DFT results

Ta2I (C2/m, no. 12) by DFT (r2SCAN) => volume per atom 21 A^3/atom
SiGe (Cm) by DFT-PBEsol => volume per atom 21 A^3/atom
VMoS2Te2 (P3m1, no. 156), -0.75% strain applied along the [1-100] axis by PBE+D3(BJ) => volume per atom 20 A^3/atom
ordered ZnS0.5Se0.5 (P-4m2, no. 115) by DFT-PBEsol => volume per atom 21 A^3/atom
ordered MoSe1.5Te0.5 (P3m1, no. 156), ordered, space group P3m1, 6% unlike pairs by PET-OMat-S+D3(BJ) (machine-learned potential) => volume per atom 21 A^3/atom
GeSi2N4 (Cc), +0.5% biaxial strain in the (010) plane by DFT-PBE => volume per atom 11 A^3/atom
InAuSTe (I212121, no. 24) by rev-vdW-DF2 => volume per atom 29 A^3/atom
PbTlBr3 (Pm-3m, no. 221) by DFT-PBEsol => volume per atom 40 A^3/atom
rock-salt hafnium nitride (Fm-3m, no. 225) by DFT (r2SCAN) => volume per atom 11 A^3/atom; vs expt.: volume = 11.53 Å³/atom (diffraction)
V4HfC2N3 (R3m, no. 160), at 8 gigapascals by DFT-PBEsol => volume per atom 9 A^3/atom
CuPt-ordered InGaP2 (R3m), +3% biaxial strain in the (0001) plane by PBE+D3(BJ) => volume per atom 24 A^3/atom
InPb2BiO6 (Fm-3m) by DFT-PBE => volume per atom 15 A^3/atom
NbSi3C4 (P3m1, no. 156) by PET-MAD-S 1.6 (machine-learned potential) => volume per atom 11 A^3/atom
Sn2GeS3 (P-3m1, no. 164) by DFT-PBEsol => volume per atom 22 A^3/atom
Nb2TiWS8 (Cm) by MACE-MPA-0 (machine-learned potential) => volume per atom 22 A^3/atom
Pb3NBi (Pm-3m, no. 221) by PET-OMAD-S (machine-learned potential) => volume per atom 26 A^3/atom
RbTe2O6 (Fd-3m, no. 227) by DFT-PBE => volume per atom 16 A^3/atom
La2TiO5 (Pnma), -2% biaxial strain in the (010) plane by DFT-PBEsol => volume per atom 15 A^3/atom; vs expt.: unstrained La2TiO5 (Pnma): volume = 15.47 Å³/atom (diffraction)
ordered Ta0.5Nb0.5C (P4/mmm, no. 123), at 2.5 gigapascals by PET-OMat-S (machine-learned potential) => volume per atom 11 A^3/atom
8H-silicon carbide, -1.5% strain applied along the [0001] axis by GFN1-xTB (tight binding) => volume per atom 11 A^3/atom; vs expt.: unstrained SiC (8-layer polytype, P63mc): volume = 10.34 Å³/atom (diffraction)
Zr2SrBaO6 (Cmmm, no. 65) by SevenNet-l3i5 (machine-learned potential) => volume per atom 15 A^3/atom
niobium(V) oxide (P2/m, no. 10), -2% strain applied along the [010] axis by DFT (r2SCAN) => volume per atom 14 A^3/atom; vs expt.: unstrained Nb2O5 (C2/c): volume = 11.91 Å³/atom (diffraction)
4H-BaRuO3 (P63/mmc), +1.5% biaxial strain in the (0001) plane by PET-OMAD-S (machine-learned potential) => volume per atom 14 A^3/atom; vs expt.: unstrained BaRuO3 (R-3m): volume = 13.78 Å³/atom (diffraction)
ordered SnS0.5Se0.5 (Pmm2, no. 25) by PET-OMAD-S (machine-learned potential) => volume per atom 25 A^3/atom